{"compound": "modified spinel magnesium orthosilicate", "method": "r2SCAN", "volume [A^3/atom]": 10, "expt.": "volume 9.62 Å³/atom (diffraction)"}
{"compound": "rhombohedral MgHgBe2Te4", "space_group": "R3m", "method": "PBE0", "theoretical energy gap [eV]": 2.3}
{"compound": "hexagonal iron germanide", "method": "PBEsol+DMFT", "largest paramagnetic-state d-shell local moment at long times [Bohr magnetons]": 1.026, "largest instantaneous d-shell magnetic moment [Bohr magnetons]": 1.919, "quasiparticle mass renormalisation": 2.566}
{"compound": "monoclinic C5F3BrOS", "space_group": "P21/c", "method": "rVV10", "remark": "doubtful: it relaxed to a cell whose proportions differ from the given one's by over 8%", "minimum optical phonon frequency ω_min at the Γ point (imaginary modes negative) [cm^-1]": 17.22}
{"compound": "tetragonal AgCuAl2S4", "space_group": "I-42m", "system": "(001) biaxial strain, ε = +1.5%", "method": "SCAN", "directionally averaged hole effective mass (harmonic mean) [m₀]": 0.736}
{"compound": "tetragonal FrMnAs", "space_group": "P4/nmm", "method": "PBEsol", "volume [A^3/atom]": 30}
{"compound": "trigonal Bi2Se", "space_group": "P-3m1", "method": "GFN1-xTB (tight binding)", "volume [A^3/atom]": 29}
{"compound": "tetragonal TiRuCu", "space_group": "I4mm", "method": "PBEsol", "minimum optical phonon frequency ω_min at the Γ point (imaginary modes negative) [cm^-1]": 161.5}